Benchmark for GdBi2O4Br (P4/mmm)

Lattice constant c. Calculations give 9.39 Å with DFT (PBE). Experiment gives 9.172 Å (diffraction).

Lattice constant a. Calculations give 3.94 Å with DFT (PBE). In the lab it is 3.896 Å (diffraction).

Volume. Calculations give 17.36 Å³/atom with r2SCAN+rVV10, 18.22 Å³/atom with DFT (PBE), 18.1 Å³/atom with MACE-MPA-0 (machine-learned potential), 17.7 Å³/atom with DFT (r2SCAN) and 17.66 Å³/atom with hybrid DFT (HSE06). Experiment gives 17.40 Å³/atom (diffraction).